According to r2SCAN+rVV10, Hg2Tl2Te (R-3m, No. 166) has a formation enthalpy of -0.19 eV atom⁻¹.
At the r2SCAN level, Ti6PdAl3 (P21/m, No. 11) shows a formation enthalpy of -0.39 eV atom⁻¹.
According to r2SCAN, Ca2BiSbO6 (R3, No. 146) has a formation enthalpy of -2.23 eV atom⁻¹.
At the r2SCAN level, Ba2PdTeO6 (C2/m, No. 12) shows a formation enthalpy of -1.89 eV atom⁻¹.
At the r2SCAN level, TiV3C2P2 (P3m1, No. 156) shows a formation enthalpy of -0.88 eV atom⁻¹.
According to r2SCAN, Hf6Zn5Al (Immm, No. 71) has a formation enthalpy of -0.24 eV atom⁻¹.
According to r2SCAN, Ag2MoO4 (Cm, No. 8) has a formation enthalpy of -1.26 eV atom⁻¹. Experiment gives Ag2MoO4 (Fd-3m) a formation enthalpy of -838.2 kJ/mol (powder, 298.15 K, solution calorimetry).
According to r2SCAN, Zr2GaAl5 (Pbam, No. 55) has a formation enthalpy of -0.50 eV atom⁻¹.
According to r2SCAN, Sc3SnSe2 (Immm, No. 71) has a formation enthalpy of -1.44 eV atom⁻¹.
At the r2SCAN level, Rh3In3Ga (R-3m, No. 166) shows a formation enthalpy of -0.47 eV atom⁻¹.
At the r2SCAN level, La2Ni3Ga4Al (P-4m2) shows a formation enthalpy of -0.59 eV atom⁻¹.
According to r2SCAN+rVV10, Rb2NbS3 (P-1, No. 2) has a formation enthalpy of -1.42 eV atom⁻¹.